First-principles data

formula, space group, functional, result, experiment
RbNa2ScCl6, C2, r2SCAN+rVV10, Rb 4p orbital occupancy per atom 6.0; occupied Rb 4p band center relative to the valence band maximum -8.28 eV; Sc 3d orbital occupancy per atom 1.5; Cl 3p orbital occupancy per atom 5.6; occupied Cl 3p band center relative to the valence band maximum -0.95 eV, -
CuLiSbO4, "Imma, #74", r2SCAN, "a-axis hole mass mh,a 1.9 m_e; hole mass parallel to the c-axis 4.4 m_e; hole eff. mass (b direction) 8.5 m_e", -
Cu9Ti, "C2/m, #12", r2SCAN, "resistivity × MFP, worst axis 18.6 ×10⁻¹⁶ Ω m²", -
AuAgTa, "P4/nmm, #129", r2SCAN, imaginary dielectric function ε2 (interband only) at 0.5 eV 37; imaginary dielectric function ε2 (interband only) at 0.75 eV 60; imaginary dielectric function ε2 (interband only) at 1 eV 51; imaginary dielectric function ε2 (interband only) at 1.25 eV 39; imaginary dielectric function ε2 (interband only) at 1.5 eV 36; imaginary dielectric function ε2 (interband only) at 2 eV 15, -
CaMnP2O7, P21/c, r2SCAN+U, mean atomic volume 12 A^3/atom, CaMnP2O7 (P-1): volume 11.81 Å³/atom (diffraction)
BaZnIn2Ge, Imm2, r2SCAN, imaginary dielectric function ε2 (interband only) at 0.5 eV 46; imaginary dielectric function ε2 (interband only) at 0.75 eV 26; imaginary dielectric function ε2 (interband only) at 1 eV 22; imaginary dielectric function ε2 (interband only) at 1.25 eV 23; imaginary dielectric function ε2 (interband only) at 1.5 eV 27; imaginary dielectric function ε2 (interband only) at 2 eV 25, -
K5PaTe5, C2/m, r2SCAN+rVV10, occupied Te 5s band center relative to the valence band maximum -9.48 eV; Te 5p orbital occupancy per atom 4.8; occupied Te 5p band center relative to the valence band maximum -1.03 eV, -
KLiAgCl3, P21/m, r2SCAN+rVV10, mean atomic volume 23 A^3/atom, -